Simulation summary

DFT-r2SCAN run on Zn2Cd3SSe4 (Imm2) finished: calculated density = 5.298 g/cc, average nearest-neighbor distance = 2.489 Å, lattice parameter a = 4.151 Å, lattice parameter b = 20.91 Å, lattice parameter c = 5.892 Å, mean bond length between the Zn site and its 4 nearest neighbours = 2.472 Å
DFT-HSE06 run on Cs2ZnSiTe4 (I-42m) finished: calculated density = 4.766 g/cc, average nearest-neighbor distance = 2.823 Å, lattice parameter a = 9.192 Å, lattice parameter c = 7.172 Å, mean bond length between the Si site and its 4 nearest neighbours = 2.536 Å
DFT-r2SCAN run on Hf2TiRh (P4/mmm) finished: calculated density = 11.55 g/cc, average nearest-neighbor distance = 2.843 Å, lattice parameter a = 3.252 Å, lattice parameter c = 6.900 Å, mean bond length between the Ti site and its 14 nearest neighbours = 3.103 Å
DFT-r2SCAN run on Heusler Co2MnSn finished: calculated density = 9.188 g/cc, average nearest-neighbor distance = 2.577 Å, lattice parameter a = 5.951 Å, mean bond length between the Mn site and its 8 nearest neighbours = 2.577 Å; vs lab value: a = 6 Å (L2_1 full Heusler)
DFT-r2SCAN run on NaSbTe2 (C2/m) finished: calculated density = 5.224 g/cc, average nearest-neighbor distance = 3.131 Å, mean interatomic distance between antimony and its 6 nearest neighbouring atoms = 3.090 Å; vs lab value: NaSbTe2 (cubic, Fm-3m): density 5.24 g/cm³ (X-ray density, metastable, quenched)
DFT-PBEsol run on MgNb2Si2 (P4/mbm) finished: calculated density = 5.601 g/cc, average nearest-neighbor distance = 2.559 Å, lattice parameter a = 6.770 Å, lattice parameter c = 3.445 Å, mean bond length between the Nb site and its 6 nearest neighbours = 2.635 Å
DFT-r2SCAN run on MgZn4Te5 (R-3m) finished: calculated density = 6.366 g/cc, average nearest-neighbor distance = 2.879 Å, lattice parameter a = 4.074 Å, lattice parameter c = 50.30 Å, mean bond length between the Te site and its 6 nearest neighbours = 2.889 Å
DFT-r2SCAN run on Cs2Mg2Au2Se3S (Cm) finished: calculated density = 5.492 g/cc, average nearest-neighbor distance = 2.662 Å, lattice parameter a = 14.51 Å, lattice parameter b = 6.546 Å, lattice parameter c = 6.221 Å, conventional unit-cell parameter β = 90.23 deg
DFT-r2SCAN run on Ti3TaSi2 (Cmmm) finished: calculated density = 6.823 g/cc, average nearest-neighbor distance = 2.679 Å, lattice parameter a = 4.078 Å, lattice parameter b = 12.76 Å, lattice parameter c = 3.561 Å, mean bond length between the Ta site and its 12 nearest neighbours = 2.796 Å
DFT-r2SCAN run on Zn3Ag (Cmmm) finished: calculated density = 8.485 g/cc, average nearest-neighbor distance = 2.741 Å, lattice parameter a = 5.541 Å, lattice parameter b = 7.568 Å, lattice parameter c = 2.837 Å, mean bond length between the Zn site and its 12 nearest neighbours = 2.762 Å
DFT-r2SCAN run on TaFeCoSi (F-43m) finished: calculated density = 10.87 g/cc, average nearest-neighbor distance = 2.523 Å, mean interatomic distance between tantalum and its 8 nearest neighbouring atoms = 2.524 Å
DFT-HSE06 run on MgHg2ZnSe4 (R3m) finished: calculated density = 6.191 g/cc, average nearest-neighbor distance = 2.564 Å, lattice parameter a = 4.247 Å, lattice parameter c = 41.57 Å, mean bond length between the Se site and its 4 nearest neighbours = 2.602 Å
DFT-r2SCAN run on LiAgHgSiSe3Te (P1) finished: calculated density = 5.584 g/cc, average nearest-neighbor distance = 2.442 Å, lattice parameter a = 5.925 Å, lattice parameter b = 5.928 Å, lattice parameter c = 7.265 Å, mean interatomic distance between silver and its 4 nearest neighbouring atoms = 2.679 Å
DFT-r2SCAN run on SrCaBi2B2S8 (Cm) (remark: doubtful: two programs disagree under PBEsol) finished: calculated density = 3.966 g/cc, lattice parameter a = 13.52 Å, lattice parameter c = 8.582 Å, conventional unit-cell parameter β = 106.5 deg, mean interatomic distance between strontium and its 9 nearest neighbouring atoms = 3.215 Å
DFT-r2SCAN run on La2ZnAl3 (R-3m) finished: calculated density = 5.351 g/cc, average nearest-neighbor distance = 3.008 Å, lattice parameter a = 5.731 Å, lattice parameter c = 13.88 Å, mean bond length between the La site and its 16 nearest neighbours = 3.385 Å
DFT-r2SCAN run on MoCu4 (R-3m) finished: calculated density = 9.269 g/cc, average nearest-neighbor distance = 2.541 Å, lattice parameter a = 2.613 Å, lattice parameter c = 31.83 Å, mean bond length between the Cu site and its 12 nearest neighbours = 2.594 Å
DFT-PBEsol run on Re5Ga (Cmmm) finished: calculated density = 19.08 g/cc, average nearest-neighbor distance = 2.672 Å, lattice parameter a = 3.943 Å, lattice parameter b = 11.18 Å, lattice parameter c = 3.952 Å, first-shell ⟨d⟩ at the Re site = 2.826 Å
DFT-r2SCAN run on Zr2TiVAs2 (Immm) finished: calculated density = 6.958 g/cc, average nearest-neighbor distance = 2.677 Å, mean interatomic distance between titanium and its 8 nearest neighbouring atoms = 2.654 Å, mean interatomic distance between vanadium and its 8 nearest neighbouring atoms = 2.646 Å
DFT-r2SCAN run on K2Li2SrP2 (R-3m) finished: calculated density = 1.873 g/cc, average nearest-neighbor distance = 2.871 Å, lattice parameter a = 4.488 Å, lattice parameter c = 36.85 Å, mean bond length between the K site and its 11 nearest neighbours = 3.769 Å
DFT-HSE06 run on ScNbO4 (I41/a) finished: calculated density = 5.141 g/cc, average nearest-neighbor distance = 1.919 Å, lattice parameter a = 4.985 Å, lattice parameter c = 10.50 Å, mean bond length between the Sc site and its 8 nearest neighbours = 2.226 Å
DFT-r2SCAN run on AgCu2Al (P4/mmm) finished: calculated density = 7.960 g/cc, average nearest-neighbor distance = 2.637 Å, lattice parameter a = 3.964 Å, lattice parameter c = 3.478 Å, mean bond length between the Ag site and its 12 nearest neighbours = 2.692 Å
DFT-r2SCAN run on YLaSi2 (Pmc21) finished: calculated density = 4.933 g/cc, average nearest-neighbor distance = 2.777 Å, lattice parameter a = 3.931 Å, lattice parameter b = 5.913 Å, lattice parameter c = 8.225 Å, mean bond length between the Y site and its 7 nearest neighbours = 3.111 Å
DFT-HSE06 run on MgCd2ZnSe4 (R3m) finished: calculated density = 4.873 g/cc, average nearest-neighbor distance = 2.566 Å, lattice parameter a = 4.230 Å, lattice parameter c = 41.58 Å, mean bond length between the Se site and its 4 nearest neighbours = 2.595 Å
DFT-r2SCAN run on Zn6S5Se (C2/m) finished: calculated density = 5.249 g/cc, average nearest-neighbor distance = 2.500 Å, lattice parameter a = 6.255 Å, lattice parameter b = 10.84 Å, lattice parameter c = 6.250 Å, conventional unit-cell parameter β = 109.5 deg